At the r²SCAN+rVV10 level, neutral V_{Te} in NaCa3GaAs2Te2 (#14) shows a change in net magnetic moment per vacancy of 0.00 Bohr magnetons. At the r²SCAN level, Ba2LuScH2O4 (#152) shows a bulk modulus B0 of 95 GPa. At the r²SCAN+rVV10 level, the (01-12) surface plane of SrPb2TeSe2 (#164) shows a surface energy of 0.40 J/m^2. At the r²SCAN level, RbNaLiTlF6 (#4) shows a bulk modulus B0 of 37 GPa. At the r²SCAN level, La4PdCu2Si3HCl (R3m) shows an E_form of -1.01 eV atom⁻¹. At the HSE06 level, scheelite-type ScVO4 (I41/a) shows a calculated electronic band gap of 3.97 eV. Experiment gives ScVO4 (I41/amd) an optical gap of 3.49 eV (77 K, lowest band of the luminescence excitation spectrum). According to r²SCAN, SrLu2Y9Zn2S10 (#129) has a density of 5.34 g/cm³, a ΔE vs. competing phases of 52 meV/atom, a cohesive energy Ec of 5.25 eV atom⁻¹ and a density of states at the Fermi level of 0.34 per eV per atom. According to r²SCAN, Sc3Sb3N2 (#164) has a net spin moment of 0.00 μ_B/atom.